PBE+D3(BJ) gives Ca₄PAsI₂ (C2/m) a volume of 29 Å³ per atom. MACE-MPA-0 (machine-learned potential) gives Cs₂CoNiCl₆ (P3̄m1) a volume of 28 Å³ per atom. PBEsol gives MoMnCo₂P₂ (Pmn2₁) a volume of 11 Å³ per atom. r2SCAN gives HfSiO₄ (I4₁/amd) a volume of 11 Å³ per atom. In the lab, it shows a volume of 10.73 Å³/atom (diffraction). PET-OMat-S (machine-learned potential) predicts that La₂Pt₃AuSn₃Si (P1) has a volume of 23 Å³ per atom. PET-MAD-S 1.6 (machine-learned potential) predicts that CsKRb₂Zr₂F₁₂ (P3m1) has a volume of 18 Å³ per atom. r2SCAN gives NaBiS₂ (R3̄m) a volume of 24 Å³ per atom. SevenNet-l3i5 (machine-learned potential) gives In4GaPAs4 (R3m) a volume of 28 Å³ per atom. PET-OMat-S+D3(BJ) (machine-learned potential) predicts that CaY2Te2Se2 (P2/m) has a volume of 30 Å³ per atom. PET-OMat-S (machine-learned potential) gives gamma-TiCu a volume of 14 Å³ per atom. When it is measured, the volume is 14.22 Å³/atom (diffraction). PBEsol predicts that chalcopyrite CuAlS2 (I-42d) has a volume of 18 Å³ per atom. Experimentally, it has a volume of 18.38 Å³/atom (diffraction). PBE gives CrTiZrN3 (Imm2) a volume of 10 Å³ per atom. PET-OMAD-S (machine-learned potential) gives Pt2Sn3 (P63/mmc) a volume of 21 Å³ per atom. As measured, Pt2Sn3 (P63/mmc) has a volume of 21.08 Å³/atom (diffraction). optB88-vdW predicts that HfZrS₄ (C2/m) has a volume of 22 Å³ per atom. MACE-MPA-0 (machine-learned potential) predicts that ilmenite-type LiAsO₃ has a volume of 10 Å³ per atom. Experiment gives it a volume of 9.48 Å³/atom (diffraction). PET-OMAD-S+D3(BJ) (machine-learned potential) predicts that Mg₄I₇Br (P3m1) has a volume of 30 Å³ per atom. LDA predicts that alpha-quartz SiO₂ has a volume of 11 Å³ per atom. As measured, SiO2 (P3221) has a volume of 12.55 Å³/atom (diffraction). PBEsol gives Hg₄Zn₂Se₂STe₃ (Pm) a volume of 29 Å³ per atom. LDA gives Al4Ga2PAs2Sb3 (Pm) a volume of 25 Å³ per atom. r2SCAN gives CoNiAl₂ (P2₁) a volume of 12 Å³ per atom. SevenNet-0+D3(BJ) (machine-learned potential) predicts that GeSiO₄ (P2₁/c) has a volume of 9 Å³ per atom. r2SCAN predicts that B₃As₂Sb (P3m1) has a volume of 15 Å³ per atom. PBE+D3(BJ) predicts that PtS₂ (P3̄m1) has a volume of 17 Å³ per atom. As measured, it has a volume of 18.26 Å³/atom (diffraction). PET-OMAD-S (machine-learned potential) predicts that WC-type NbN has a volume of 11 Å³ per atom. Experiment gives NbN (P-6m2) a volume of 10.44 Å³/atom (diffraction). r2SCAN gives InGa₃Te₄ (I4̄2m) a volume of 30 Å³ per atom. SevenNet-0 (machine-learned potential) predicts that InTe (Fm-3m) has a volume of 31 Å³ per atom. In experiments on it, the volume is 29.22 Å³/atom (diffraction). PBE gives CdMg₂Zn₂O₅ (Cm) a volume of 13 Å³ per atom. PET-MAD-S 1.6+D3(BJ) (machine-learned potential) gives W2Se3Te (C2/m) a volume of 22 Å³ per atom. PBE gives Cd6S4TeSe (C222) a volume of 28 Å³ per atom. PBEsol gives In3Sn (Cmmm) a volume of 26 Å³ per atom. SevenNet-l3i5 (machine-learned potential) gives LuYO₃ (P2/m) a volume of 13 Å³ per atom. PBEsol gives ScGaN₂ (Pmn2₁) a volume of 13 Å³ per atom.